{"formula": "CsCaTaO4", "sg": "R-3, no. 148", "xc": "DFT-r2SCAN", "remark": "without LO-TO splitting", "highest-frequency Γ mode without LO–TO splitting [1/cm]": 856}
{"formula": "rhombohedral cesium tribromogermanate", "xc": "r2SCAN+rVV10", "remark": "without LO-TO splitting", "highest-frequency Γ mode without LO–TO splitting [1/cm]": 156, "expt.": "highest zone-centre phonon 160 cm⁻¹ (powder, unpolarised Raman)"}